Calculated properties

[r2SCAN] Na6O2ClBr [Cmmm]: mean atomic volume = 18.2 Å^3/atom
[HSE06] Ni2In-type strontium difluoride [P6_3/mmc]: mean atomic volume = 14.4 Å^3/atom [lab value: SrF2 (Fm-3m): volume = 15.54 Å³/atom (diffraction)]